Simulation summary

monoclinic Ta2NbW8 (C2/m), under an applied pressure of 1.5 GPa / DFT (PBEsol) / density of states within about 0.4 eV of the Fermi level 0.420 states/eV per atom
CoCu3Sn4 (P-3m1) / DFT (PBEsol) / bulk modulus 104 GPa
3R-MoSe2 (R3m), -1% uniaxial strain along [0001] / HSE06+D3 / theoretical band gap 1.4 eV [experiment: MoSe2 (3-layer polytype, R3m): optical gap 1.51 eV (nanostructure, 2 layers, photoluminescence)]
hexagonal Co2Al (P63/mmc), in the unit cell of Pd2Al / SCAN / density of states within about 0.2 eV of the Fermi level 0.620 states/eV per atom / spin polarisation near the Fermi level -59.41 % / largest spin moment on one atom 2.014 μB
trigonal Ta3CrAl2C2 (P3m1), (0001) plane strained biaxially by +2% / DFT-LDA / density of states within about 0.2 eV of the Fermi level 0.431 states/eV per atom / energy relative to the unstrained cell 11.60 meV/atom / mean in-plane stress, positive in tension 6.577 GPa
triclinic ordered Mg0.8Zn0.2S0.8Se0.2 (P1) / DFT (r2SCAN) / mean electron effective mass 0.25 electron masses
VRu3 (Pm-3m) / MS-B86bl / formation energy -0.1 eV per atom
anticotunnite Mg2Si, uniaxially strained by +1.6% along [001] / DFT (r2SCAN) / volume 20 Å³ per atom [experiment: unstrained Mg2Si (Fm-3m): volume 21.22 Å³/atom (diffraction)]
trigonal RbMgCrF6 (P312) / DFT (PBEsol) / shear modulus (Hill average) 17.38 GPa / Young's modulus (Hill average) 45.47 GPa / elastic constant C11 79.92 GPa / elastic constant C12 37.91 GPa / elastic constant C13 23.06 GPa / elastic constant C33 46.88 GPa
tetragonal SmMn2Sn2 (I4/mmm) / SevenNet-0 (machine-learned potential) (remark: not the ground state; without LO-TO splitting) / highest zone-center phonon frequency 209 cm⁻¹
tetragonal MgHfZn (P4/nmm) / PET-OMat-S (machine-learned potential) / volume 19 Å³ per atom
rhombohedral PtPdGe2Si2 (R-3m) / MACE-MPA-0 (machine-learned potential) / shear modulus (Hill average) 16.77 GPa / Young's modulus (Hill average) 48.11 GPa / elastic constant C11 149.1 GPa / elastic constant C12 111.0 GPa / elastic constant C13 111.9 GPa / elastic constant C33 135.6 GPa
tetragonal KCo2S2 (I4/mmm) / r²SCAN+rVV10 / density of states within about 0.2 eV of the Fermi level 0.440 states/eV per atom / spin polarisation near the Fermi level -84.93 % / largest spin moment on one atom 2.216 μB
trigonal Sc3As2Te (P-3m1) / MS1 / volume 22 Å³ per atom
cubic MnGa4 (Im-3m), under +3% shear between [110] and [001] / HISS (remark: not the ground state; doubtful) / energy relative to the unstrained cell 2.084 meV/atom / shear stress 1.157 GPa
rhombohedral Mn2V3GaS8 (R-3m) / DFT (PBEsol) (remark: not the ground state) / elastic constant C13 64.01 GPa / elastic constant C33 145.7 GPa / elastic constant C44 23.15 GPa / largest spin moment on one atom 3.879 μB / Poisson's ratio (Hill average) 0.432 / longitudinal speed of sound in a polycrystal 4.614 km/s